optB88-vdW run on NbAu (P4/mmm), biaxial ε_∥ = -1%, (001) plane finished: volume = 18 Å³ per atom
WC run on AuVS2 (R-3m), at 10 GPa finished: volume = 15 Å³ per atom [measured: AuVS2 (P63/mmc) at ambient pressure: volume = 16.49 Å³/atom (diffraction)]
GGA-PBEsol run on CrVZrN3 (P3m1), biaxial ε_∥ = -0.75%, (0001) plane finished: volume = 9 Å³ per atom
OFR2 run on Sr2MgAl7 (P-4m2) finished: volume = 22 Å³ per atom
HSE run on 6H-Ba3SrTa2O9, at 6 GPa finished: volume = 16 Å³ per atom [measured: Ba3SrTa2O9 (P63/m) at ambient pressure: volume = 16.35 Å³/atom (diffraction)]
PET-MAD-S 1.6+D3(BJ) (machine-learned potential) run on C2H10N2O5 (P21212) finished: volume = 8 Å³ per atom [measured: volume = 8.27 Å³/atom (diffraction)]
PET-OMAD-S (machine-learned potential) run on In5AlP4Sb2 (P3m1) finished: volume = 27 Å³ per atom
BEEF-vdW run on Hf2CoMg (F-43m) finished: volume = 18 Å³ per atom
rVV10 run on AlGaSe2 (Cm) finished: volume = 26 Å³ per atom
r²SCAN run on CdLaAu2Zn2 (P-3m1), +1.5% uniaxial strain along [11-20] finished: volume = 21 Å³ per atom
MACE-MPA-0 (machine-learned potential) run on TaHf2Cr4Mo (Pmmm) finished: volume = 15 Å³ per atom
SevenNet-0 (machine-learned potential) run on Hf6NO (R-3), at 1.5 GPa finished: volume = 17 Å³ per atom